crystal & space group & method & V/N [Å3/atom] & lab value \\
\hline
yttrium silver sulfide (YAgS₂) & P4̄2₁m & rSCAN & 21.8 & - \\
indium aluminum gallium phosphide (In₁₀AlGaP₁₂) & Cm & HSE06 & 24.7 & - \\
Cu₂Ni₄Pd intermetallic & Cm & MACE-MPA-0 (machine-learned potential) & 11.9 & - \\
potassium lithium titanium sulfide (K₂Li₂TiS₄) & P1 & LDA & 21.8 & - \\
KGeTe₃ & P1̄ & LDA & 33.3 & - \\
Zr₅TaRu₈Ga₂ intermetallic & P2/m & PBEsol & 15.8 & - \\
Nb₃Ir₅ intermetallic & Amm2 & PBEsol & 15.1 & - \\
barium arsenide (BaAs₃) & C2/m & B3PW91 & 28.4 & - \\
Al₉Pt₃Ir₃W₂Mo₇ & P1 & PBEsol & 14.9 & - \\
V₅Sn intermetallic & Cmmm & PET-MAD-S 1.6 (machine-learned potential) & 14.5 & - \\
Y₃AgPd₈Bi₄ intermetallic & I4/mmm & PET-MAD-S 1.6 (machine-learned potential) & 20.4 & - \\
Ca6MoWO12 & R-3 & r2SCAN & 14.0 & - \\
Sb₂Si₂O₇ & C2/m & BEEF-vdW & 13.9 & - \\
barium strontium lutetium oxide (Ba₂SrLu₄O₉) & R3 & MACE-MPA-0 (machine-learned potential) & 16.0 & - \\
PbSbO₂I & Cmcm & r2SCAN & 22.2 & - \\
Hf₂V₃W₄ intermetallic & Immm & r2SCAN & 16.2 & - \\
beta-SrHN & - & r2SCAN & 13.9 & - \\
cadmium tantalum oxide (Cd₂Ta₂O₇) & C2/m & r2SCAN & 15.6 & Cd2Ta2O7 (Fd-3m): volume = 12.71 Å³/atom (diffraction) \\
Co₃Pt₂Ni₃ intermetallic & Pmmm & PBEsol & 11.7 & - \\
magnesium zinc oxide (MgZn₂O₃) & Fmmm & r2SCAN & 9.6 & - \\
strontium manganese silicide (SrMnSi) & P4/nmm & r2SCAN+rVV10 & 24.3 & - \\
titanium ruthenium silicide (Ti₂RuSi₂) & P4/mbm & SG4 & 14.3 & - \\
Sc₂Se₂Te & Cm & r2SCAN+rVV10 & 25.8 & - \\
NiRu₃Zr₂SiGe₂ & Pm & PBEsol & 15.1 & - \\